First-principles data

1. smithsonite (ZnCO₃) (space group R-3c): DFT (PBE) volume 10 Å³ per atom; vs experiment: volume = 9.39 Å³/atom (diffraction)
2. CaCd₂S₃ (space group Cmmm): DFT (PBEsol) formation energy -0.8 eV per atom
3. NiCd (space group P-6m2): DFT (LDA) formation energy 0.2 eV per atom
4. HfTaNb₂N₄ (space group P-6m2), 20% unlike-species pairs, P-6m2 ordering: DFT (PBE) density 11.38 g/cm³, mean distance to the nearest neighbour 2.217 Å, lattice constant a 3.015 Å, lattice constant c 22.30 Å
5. HgFeF4 (space group I4/mcm): PBE+U lattice constant a 5.470 Å, lattice constant c 11.04 Å
6. KBiZr2O6 (space group Pmm2), at 7.5 GPa: DFT (PBEsol) volume 14 Å³ per atom
7. SnScSbSe₄, 2D sheet: PET-OMAD-S (machine-learned potential) mean in-plane Young's modulus of the sheet 70.64 N/m
8. C54-TiSi₂, -2.4% (010) biaxial strain: DFT (PBE) density of states at the Fermi level 0.370 states/eV per atom, energy relative to the unstrained cell 24.33 meV/atom, mean in-plane stress, positive in tension -11.90 GPa
9. P₂Se₅ (space group Fdd2): DFT (PBEsol) electron effective mass 0.51 electron masses
10. La2NiO4 (space group Fmmm): DFT (PBEsol) volume 13 Å³ per atom; vs experiment: La2NiO4 (Cmce): volume = 13.44 Å³/atom (diffraction)
11. ScCu₃Se₃ (space group R-3), +3% (0001) biaxial strain: DFT (PBEsol) electron effective mass 1.04 electron masses
12. La₂ZnPbSi₂ (space group Imm2): MACE-MPA-0 (machine-learned potential) (remark: doubtful: it relaxed to a cell whose proportions differ from the given one's by over 8%; without LO-TO splitting) highest zone-center phonon 298 cm⁻¹
13. BiSb₃S₂Te₄ (space group R3m), -1.2% (001) biaxial strain: PBE+D3(BJ) strain normal to the (001) plane 1.306 %
14. Ag₁₄Fe₂O₉ (space group P-3): DFT (r2SCAN) largest spin moment on one atom 3.900 μB
15. YSc₅N₆ (space group P-3m1), -1.2% (0001) biaxial strain: DFT (PBEsol) lattice constant a 3.171 Å, lattice constant c 15.81 Å, density 4.797 g/cm³, mean distance to the nearest neighbour 2.248 Å, shortest distance from N to its first shell of neighbours 2.239 Å, longest distance from N to its first shell of neighbours 2.341 Å
16. Ni₅Cu₃In₄ (space group P3m1), uniaxial strain ∥ [0001]: +2%, transverse dimensions constant: SevenNet-0 (machine-learned potential) energy relative to the unstrained cell 2.787 meV/atom, uniaxial stress, positive in tension 3.009 GPa